DFT results

formula; symmetry; case; theory; theoretical electronic band gap [eV]; lab value
LiGaGe; F-43m, #216; on the lattice of LiAlGe; HSE12s; 0.4; -
YAgO2; P2/m, #10; -; rMS-RPBEl; 1.4; -
scheelite-type YVO4; I41/a; -; DFT-HSE06; 4.3; YVO4 (I41/amd): band gap = 3.5 eV (host of activated phosphor)
PtGeSTe; C2/m, #12; -; DFT-HSE06; 0.0; -
VRuCoSi3; R3m, #160; +1% biaxial strain in the (0001) plane; DFT-HSE06; 0.0; -
TiZn2Al; P4/mmm, #123; -; DFT-HSE06; 0.0; -
high-pressure clinoenstatite (MgSiO3); C2/c; at 8 GPa; mBJ; 7.1; MgSiO3 (enstatite, Pbca) at ambient pressure: band gap = 8.8 eV (300 K, normal-incidence specular reflectance)
FrCsAt2; P4/mmm, #123; +1.6% biaxial strain in the (001) plane, other dimensions held; DFT (LDA); 2.3; -
Ti2NbSb; Ama2, #40; -; DFT (LDA); 0.0; -
magnesium scandium selenide spinel; -; -; evGW0@r²SCAN; 2.8; optical gap = 2.3 eV (a weak edge, below a stronger one near 2.8 eV, at 295 K, from a Tauc plot of absorption, on a powder)
ZnMoN2; P63/mmc, #194; +1.5% biaxial strain in the (10-10) plane, other dimensions held; TM; 0.2; -
Sc4Bi3Te; Cmmm, #65; -; MS1; 0.0; -
MgCd2S2Te; P3m1, #156; -; HISS; 1.3; -
Sc2SiGe; Amm2; +1.12% shear strain between [010] and [001]; N12-SX; 0.0; -
diantimony trioxide; Fdd2, #43; -; DFT-HSE06; 4.0; Sb2O3 (phase not stated): band gap = 4.2 eV
NaBiHf2O6; Imm2; -; evGW0@PBEsol; 4.3; -